DFT results

Compound & Space group & System & lab value & Functional & Remark & Result \\
\hline
CsCl-type RhIn & Pm-3m & - & a = 3.2 Å (CsCl type (B2)) & DFT-PBE & - & lattice constant a 3.238 Å; density 10.65 g/cm³; mean distance to the nearest neighbour 2.804 Å \\
BaCoSO & Cmcm & under biaxial strain of +1% in the (100) plane & BaCoSO (Cmcm): a = 3.988, b = 12.755, c = 6.107 Å (X-ray powder diffraction, on the paper's own axes) & DFT-PBE & - & lattice constant a 3.948 Å; lattice constant b 12.82 Å; lattice constant c 6.196 Å; density 5.175 g/cm³; mean distance to the nearest neighbour 2.273 Å; shortest distance from Ba to its first shell of neighbours 2.932 Å \\
Mg15Tb6Fe8Ge & Fm-3m & - & - & DFT-PBE & - & lattice constant a 13.50 Å \\
HfZr2NbO8 & Pmm2 & under biaxial strain of +2% in the (001) plane & - & DFT-PBEsol & - & lattice constant a 3.635 Å; lattice constant b 3.636 Å; lattice constant c 10.13 Å; density 7.217 g/cm³; mean distance to the nearest neighbour 2.081 Å; shortest distance from Hf to its first shell of neighbours 2.081 Å \\
TlGaSeTe & P3m1 & under biaxial strain of -1.2% in the (0001) plane & - & PBE+D3(BJ) & - & lattice constant a 4.045 Å; lattice constant c 16.74 Å; density 6.728 g/cm³; mean distance to the nearest neighbour 2.657 Å; shortest distance from Tl to its first shell of neighbours 2.623 Å; longest distance from Tl to its first shell of neighbours 2.864 Å \\
Sc5In2GaN8 & Cm & +0.75% axial strain in the [100] direction & - & DFT-PBEsol & - & lattice constant a 21.02 Å; lattice constant b 3.176 Å; lattice constant c 5.493 Å; density 5.792 g/cm³; mean distance to the nearest neighbour 2.216 Å; shortest distance from N to its first shell of neighbours 2.164 Å \\
La2YLuO6 & P3m1 & under biaxial strain of -3% in the (0001) plane & - & DFT-PBEsol & - & lattice constant a 3.648 Å; lattice constant c 12.13 Å; density 7.574 g/cm³; mean distance to the nearest neighbour 2.284 Å; shortest distance from Lu to its first shell of neighbours 2.169 Å; longest distance from Lu to its first shell of neighbours 2.208 Å \\
β-Mn2V2O7 & C2/m & under biaxial strain of +2% in the (100) plane & Mn2V2O7 (beta, monoclinic, C2/m): a = 6.713, b = 8.725, c = 4.969 Å (diffraction, on the paper's own axes) & DFT-r2SCAN & doubtful & lattice constant a 6.272 Å; longest distance from Mn to its first shell of neighbours 2.195 Å; strain normal to the (100) plane -2.072 % \\
InAlPAs & R3m & under biaxial strain of +3% in the (0001) plane & - & DFT-PBEsol & - & lattice constant a 4.195 Å; lattice constant c 19.75 Å; density 4.099 g/cm³; mean distance to the nearest neighbour 2.488 Å; shortest distance from Al to its first shell of neighbours 2.446 Å; longest distance from Al to its first shell of neighbours 2.503 Å \\
MnP-type NiSi & - & -1% axial strain in the [010] direction & NiSi (orthorhombic Pnma): a = 5.178, b = 3.331 Å (Pnma setting, powder XRD, on the paper's own axes); unstrained NiSi (Pnma): density = 5.99 g/cm³ & DFT-PBEsol & - & lattice constant a 5.160 Å; lattice constant b 3.282 Å; lattice constant c 5.573 Å; density 6.107 g/cm³; mean distance to the nearest neighbour 2.266 Å; shortest distance from Ni to its first shell of neighbours 2.266 Å \\
RuSTe & Cm & under biaxial strain of +1% in the (001) plane & - & DFT-PBEsol & - & lattice constant a 18.81 Å; lattice constant b 3.744 Å; lattice constant c 5.086 Å; density 7.253 g/cm³; mean distance to the nearest neighbour 2.410 Å; shortest distance from Te to its first shell of neighbours 2.543 Å \\
AuGaSeTe & R3m & - & - & DFT-PBEsol & - & lattice constant a 4.297 Å; lattice constant c 20.36 Å; density 7.242 g/cm³; mean distance to the nearest neighbour 2.500 Å \\
Mg2SnGeO6 & R3 & - & - & DFT-PBE & - & lattice constant a 5.182 Å; lattice constant c 14.04 Å; density 5.128 g/cm³; mean distance to the nearest neighbour 1.978 Å \\
beta-BiI & C2/m & +2% uniaxial strain along [100] & BiI (C2/m): a = 14.213, b = 4.423, c = 19.939 Å (single crystal, 295 K, single-crystal X-ray diffraction, on the paper's own axes) & PBE+D3(BJ) & - & lattice constant a 14.76 Å; lattice constant b 4.352 Å; lattice constant c 10.55 Å; density 6.986 g/cm³; mean distance to the nearest neighbour 3.089 Å; shortest distance from Bi to its first shell of neighbours 3.037 Å \\
Ti4Ni4GeSi3 & Pm & under an applied pressure of 4 GPa & - & DFT-PBEsol & - & lattice constant a 6.072 Å; lattice constant b 3.619 Å; lattice constant c 6.944 Å; density 6.346 g/cm³; mean distance to the nearest neighbour 2.370 Å; shortest distance from Ge to its first shell of neighbours 2.326 Å \\
YFe3Al9 & C2/m & - & - & DFT-PBE & - & lattice constant a 5.042 Å; lattice constant b 12.50 Å; lattice constant c 6.684 Å; β of the conventional cell 111.4 ° \\